Computed values

Q: What does DFT-r2SCAN give for AsCs₂F₅O (space group I4mm)?
A: The static εr is 5.1.

Task: estimate the HISS+SOC result for lanthanum carbide (LaC₂) (space group Fmmm).
Answer: computed bandgap 0.00 eV
When LaC2 (I4/mmm) is measured, the band gap is 0 eV (a metal, no gap).

Q: What does DFT-PBEsol give for CuHfNbRu (space group Pmmm)?
A: The Poisson's ratio (Voigt–Reuss–Hill average) is 0.379, the longitudinal wave velocity of the polycrystalline aggregate is 4.812 km s⁻¹, the S-wave velocity of the polycrystalline material is 2.123 km s⁻¹ and the Debye characteristic temperature from elastic data is 284.3 K.

Task: estimate the DFT-r2SCAN result for ordered W₀.₄Mo₀.₆ (space group I4/mmm).
Answer: resistivity ρ at 300 K 5.8 μΩ cm

Task: estimate the rev-vdW-DF2 result for HSe₂Ta (space group R3m).
Answer: softest optical mode frequency at q = 0 (negative if unstable) 152.7 cm-1

Q: What does B3LYP give for YZnNS (space group R-3m)?
A: The computed bandgap is 2.24 eV.

Q: What does r²SCAN+D3(BJ) give for CsLi₂RbSe₄Sn (space group P2)?
A: The computed minimum direct band gap is 2.341 eV.

Task: estimate the DFT-HSE06 result for CsKMg₄P₄Rb₂ (space group I4mm).
Answer: volume per atom 27.1 A^3/atom

Task: estimate the DFT-PBEsol result for Cs₄H₄SSe₂Te (space group Cm).
Answer: Voigt–Reuss–Hill shear modulus 3.59 GPa, Young's modulus (Voigt–Reuss–Hill average) 9.54 GPa, highest Γ-point phonon frequency of the simulation cell 2517 cm-1, Poisson's ratio (Voigt–Reuss–Hill average) 0.328, longitudinal wave velocity of the polycrystalline aggregate 1.980 km s⁻¹ and S-wave velocity of the polycrystalline material 1.001 km s⁻¹

Q: What does DFT-HSE06 give for As₂CrTi (space group P3̄m1) (on the lattice of CrHfAs2)?
A: The computed bandgap is 0.00 eV.

Q: What does r²SCAN+rVV10 give for Ge₄Ni₂VZr (space group P4mm)?
A: The formation enthalpy is -0.42 eV atom⁻¹.

Task: estimate the rVV10 result for Co₂CrTe₄ (space group P4̄2m) (remark: not the ground state).
Answer: formation enthalpy 0.05 eV atom⁻¹

Q: What does HSE06+BSE give for bismuth orthoniobate (BiNbO₄) (space group C2) (on the lattice of BiVO4)?
A: The ground-state direct-exciton binding energy is 0.663 eV, the 589 nm reflectivity is 14.22 % and the n at 589 nm is 2.211.

Q: What does DFT-r2SCAN give for AgCaGe (space group P6₃/mmc)?
A: The formation enthalpy is -0.45 eV atom⁻¹.

Q: What does HSE12s give for Ge₂LaZn₂ (space group C2/m)?
A: The computed bandgap is 0.00 eV.

Task: estimate the mBJ result for yttrium orthoscandate (YScO₃) (space group Imma).
Answer: computed bandgap 4.86 eV
Measurements on YScO3 (phase not stated) find a band gap of 5.8 eV (film, co-sputtered on Ge).

Task: estimate the Stillinger-Weber (force field) result for ZnHgTe2 (space group P3m1).
Answer: volume per atom 30.9 A^3/atom

Q: What does DFT (LDA) give for AgCu₂Pd₃ (space group P3̄m1)?
A: The density of states within about 0.4 eV of the Fermi energy is 0.990 states/eV per atom, the highest Γ-point phonon frequency of the simulation cell is 251.3 cm-1 and the enthalpy of mixing ΔH_mix from the Pm3̄m end members PdCu and PdAg is 39.64 meV/atom.

Task: estimate the DFT-PBEsol result for GaIn₃S₄Te₂ (space group Cm).
Answer: electron effective mass 0.21 m_0

Task: estimate the DFT-PBEsol result for CdPb₂S₆Sn₃ (space group C2/m) (remark: doubtful: the gap is so narrow that the bands may be inverted).
Answer: mh* (harmonic average over directions) 0.144 m_0

Task: estimate the DFT (LDA) result for ordered Sr₀.₅Ca₀.₅O (space group P4/mmm).
Answer: volume per atom 14.9 A^3/atom

Q: What does DFT-PBEsol give for AuIrPtTi (space group Pmmm)?
A: The volume per atom is 15.0 A^3/atom.

Q: What does r²SCAN+D3(BJ)-ATM give for NaO₄PPt (space group I4/mcm) (remark: doubtful)?
A: The mh* (harmonic average over directions) is 4.693 m_0.

Q: What does PET-MAD-S 1.6 (machine-learned potential) give for CFLaN₂ (space group Cmcm)?
A: The volume per atom is 13.4 A^3/atom.

Q: What does PBEsol+SOC give for fluorite-type erbium dihydride (-1% biaxial strain in the (110) plane)?
A: The density of states within about 0.2 eV of the Fermi energy is 1.843 states/eV per atom, the largest local spin magnetic moment μ_spin is 2.394 μ_B and the largest magnitude of the atomic orbital moment μL is 3.388 μ_B.
Experiment gives unstrained ErH2 (Fm-3m) an ordered moment of 2.75 μB (powder, for Er, 166Er Mössbauer hyperfine field).

Task: estimate the rVV10 result for ZrS2 (space group P63mc) (+1% uniaxial strain along [11-20]).
Answer: volume per atom 23.5 A^3/atom

Task: estimate the DFT-HSE06 result for Ba₂KOSb (space group P4/mmm).
Answer: computed minimum direct band gap 0.869 eV

Task: estimate the DFT-r2SCAN result for AgAuZn₂Zr₂ (space group P6̄m2) (at 2.5 GPa) (remark: without LO-TO splitting).
Answer: highest Γ-point phonon frequency 232 cm-1

Task: estimate the SevenNet-0 (machine-learned potential) result for Ba2MgTe2F2 (space group P-4m2).
Answer: softest optical mode frequency at q = 0 (negative if unstable) 52.13 cm-1

Q: What does DFT-PBEsol give for Cd₃S₂Te₂Zn (space group P3m1)?
A: The Voigt–Reuss–Hill shear modulus is 16.41 GPa, the Young's modulus (Voigt–Reuss–Hill average) is 44.48 GPa, the elastic tensor component C11 is 74.51 GPa, the elastic tensor component C12 is 41.30 GPa, the elastic tensor component C13 is 35.29 GPa and the elastic tensor component C33 is 90.38 GPa.

Q: What does DFT-HSE06 give for BaMgSr (space group F4̄3m)?
A: The density of states within about 0.2 eV of the Fermi energy is 1.481 states/eV per atom and the mean Fermi velocity ⟨vF⟩ is 2.799 10⁵ m/s.

Task: estimate the PET-OMAD-S (machine-learned potential) result for BeAl2SiN4 (space group I-42m).
Answer: elastic tensor component C44 185.5 GPa, Poisson's ratio (Voigt–Reuss–Hill average) 0.229, longitudinal wave velocity of the polycrystalline aggregate 10.90 km s⁻¹, S-wave velocity of the polycrystalline material 6.464 km s⁻¹ and Debye characteristic temperature from elastic data 1009 K